We ran HISS on S4Se2V2Zr (space group P-3m1) ((0001) plane strained biaxially by -2.25%) and found that its largest spin moment on one atom is 1.724 μB.
When IMnO2Sb (space group P2_1/m) (at the lattice parameters of CdSbO2I) is calculated with AM05+U, the largest spin moment on one atom is 4.616 μB.
When F6SrV (space group R-3m) (+2% equibiaxial strain in (11-20), other strain components zero) is calculated with HSE06, the largest spin moment on one atom is 0.830 μB, the energy relative to the unstrained cell is 2.054 meV/atom and the mean in-plane stress, positive in tension is 1.794 GPa.
Experiment gives unstrained NiWO4 (P2/c) an ordered moment of 2.25 μB (single crystal, for Ni, single-crystal neutron diffraction). We ran PBEsol+U on wolframite nickel tungsten oxide (+2% equibiaxial strain in (001), other strain components zero) (remark: not the ground state) and found that its largest spin moment on one atom is 1.784 μB.
We ran r2SCAN+rVV10 on Mn7S3Te4 (space group Imm2) (remark: not the ground state) and found that its largest spin moment on one atom is 4.604 μB.
We ran HSE06 on F6NiRh (space group R-3) ((0001) plane strained biaxially by +2.4%) and found that its largest spin moment on one atom is 1.791 μB.
When ilmenite-type manganese metastannate is calculated with r2SCAN (remark: not the ground state), the largest spin moment on one atom is 4.353 μB.
We ran AM05 on BaF6V (space group R-3m) and found that its largest spin moment on one atom is 0.937 μB.
We ran r2SCAN+rVV10 on CaI6MgV (space group P312) (+2% equibiaxial strain in (0001), other strain components zero) and found that its largest spin moment on one atom is 2.663 μB.
When F6FeSc (space group R-3) is calculated with LDA+U, the largest spin moment on one atom is 4.243 μB.
When AlCoMn2 (space group F-43m) is calculated with optB86b-vdW+SOC, the largest spin moment on one atom is 2.969 μB and the largest orbital moment on one atom, in size is 0.064 μB.
We ran PBEsol on Mg2Sc2MoWO8 (space group C2/m) (-0.75% uniaxial strain along [010]) (remark: not the ground state) and found that its largest spin moment on one atom is 0.974 μB, its energy relative to the unstrained cell is 0.426 meV/atom and its uniaxial stress, positive in tension is -1.606 GPa.
When BaCu2S4V (space group I222) is calculated with HSE06, the largest spin moment on one atom is 1.010 μB.
When Cs2CuF6K (space group Fm-3m) ((111) plane strained biaxially by -2.4%) is calculated with HSE12, the largest spin moment on one atom is 1.353 μB, the energy relative to the unstrained cell is 4.104 meV/atom and the mean in-plane stress, positive in tension is -1.542 GPa.
We ran TPSSh on orthorhombic copper metagermanate (-1% axial strain in the [010] direction) (remark: not the ground state) and found that its largest spin moment on one atom is 0.701 μB.
When NaCrTiS4 (space group Cm) (at 5 GPa) is calculated with r2SCAN, the largest spin moment on one atom is 2.754 μB.
When Fr2I5MoO (space group I4mm) is calculated with HLE17 (remark: not the ground state), the largest spin moment on one atom is 1.001 μB.
When CaO4Ru (space group I4_1/a) ((001) plane strained biaxially by -1%) is calculated with r2SCAN+rVV10, the largest spin moment on one atom is 0.905 μB, the energy relative to the unstrained cell is 1.555 meV/atom and the mean in-plane stress, positive in tension is -1.999 GPa.
We ran PBEsol+U+SOC on AgBr4CoCu (space group I-4) and found that its largest spin moment on one atom is 2.677 μB and its largest orbital moment on one atom, in size is 0.197 μB.
When NiSiO3 (nickel metasilicate) (space group R-3) is calculated with PBEsol+U, the largest spin moment on one atom is 1.792 μB.
We ran r2SCAN on CoMnO3 (space group R-3) and found that its largest spin moment on one atom is 2.591 μB.
When CuGe3NiO8 (space group Cm) ((100) plane strained biaxially by -0.75%) is calculated with PBEsol, the largest spin moment on one atom is 1.567 μB, the energy relative to the unstrained cell is 1.483 meV/atom and the mean in-plane stress, positive in tension is -3.090 GPa.
As measured, GdAlO3 (Pnma) has an ordered moment of 6.1 μB (for Gd, below 0.83 of the Néel temperature, neutron diffraction). We ran r2SCANh on GdAlO3 (space group R-3c) and found that its largest spin moment on one atom is 6.882 μB.
We ran HSE06 on NiS4Sc2 (space group C2/m) (remark: not the ground state) and found that its largest spin moment on one atom is 1.595 μB.
We ran HSE06 on Cl6CsMoNa (space group P312) ((0001) plane strained biaxially by +2.4%) and found that its largest spin moment on one atom is 1.712 μB.
Experiment gives NaFeO2 (β, Pna21) an ordered moment of 4.2 μB (for Fe, 290 K). We ran LAK on α-sodium ferrite (remark: not the ground state) and found that its largest spin moment on one atom is 4.151 μB.
When Ni3O6Pt (space group R3) ((0001) plane strained biaxially by +3%) is calculated with MVS, the largest spin moment on one atom is 1.626 μB.
When F5SrTi (space group C2/c) (pressurized to 1.5 GPa) is calculated with PBEsol, the largest spin moment on one atom is 0.732 μB.
We ran r2SCAN on PuCl3 (plutonium(III) chloride) (space group P6_3/m) ((0001) plane strained biaxially by +3%) and found that its largest spin moment on one atom is 4.800 μB, its energy relative to the unstrained cell is 6.343 meV/atom and its mean in-plane stress, positive in tension is 1.248 GPa.
When SrMoF6 (space group P312) (+1.6% biaxial strain in the (11-20) plane, other dimensions held) is calculated with r2SCAN, the largest spin moment on one atom is 1.264 μB.
We ran HSEsol on O12Ti6W (space group R-3) and found that its largest spin moment on one atom is 0.685 μB.
We ran r2SCAN0 on GdTaO4 (gadolinium orthotantalate) (space group P2/c) ((001) plane strained biaxially by -2%) and found that its largest spin moment on one atom is 6.959 μB, its energy relative to the unstrained cell is 9.542 meV/atom and its mean in-plane stress, positive in tension is -6.327 GPa.